[MACE-MPA-0 (machine-learned potential)] Ti2Ru2CoCuAl2 (P-4m2), P-4m2 chemical order, 67% hetero-pairs: volume = 13.7 Å³/atom
[rev-vdW-DF2] Bi2Ge3O9 (P63/m), -3.6% biaxial strain in the (11-20) plane: volume = 14.3 Å³/atom; vs observed: unstrained Bi2Ge3O9 (P63/m): volume = 14.86 Å³/atom (diffraction)
[HSE06] InAl3Sb2As2 (R3m): volume = 27.3 Å³/atom
[r2SCAN] Au3TeSe3Br (R3m): volume = 28.3 Å³/atom
[PBEsol] SnInO4 (I-4m2): volume = 14.5 Å³/atom
[LDA] AlVO3 (C2/m), ferromagnetic alignment: volume = 9.2 Å³/atom
[MS-PBEl] HfNb2MoC4 (C2/m), uniaxial strain ∥ [001]: -1.5%: volume = 11.1 Å³/atom
[MACE-MPA-0+D3(BJ) (machine-learned potential)] C7H8N4Se (P2_1): volume = 11.2 Å³/atom
[GFN1-xTB (tight binding)] Mo2SSe3 (P3m1) (remark: doubtful: it relaxed to a cell whose proportions differ from the given one's by over 8%): volume = 19.6 Å³/atom
[PET-OMat-S (machine-learned potential)] Co3Si (Pmmn): volume = 10.7 Å³/atom
[r²SCAN+D3(BJ)] GeF4 (I-43m), at 2 GPa (remark: doubtful: two programs disagree under rev-vdW-DF2): volume = 13.3 Å³/atom; vs observed: GeF4 (I-43m) at ambient pressure: volume = 16.50 Å³/atom (diffraction)
[r2SCAN] ordered Hf0.75Ti0.25O2 (R-3m): volume = 10.3 Å³/atom
[PET-OMAD-S (machine-learned potential)] Sn3SeTe2 (P-3m1): volume = 29.3 Å³/atom
[MACE-MPA-0 (machine-learned potential)] LiBiO3 (R3c): volume = 12.1 Å³/atom
[HSE06] PdNi4Cu4In3 (P3m1), under 3 GPa: volume = 13.5 Å³/atom
[r2SCAN] ZnBi2 (P-3m1): volume = 27.5 Å³/atom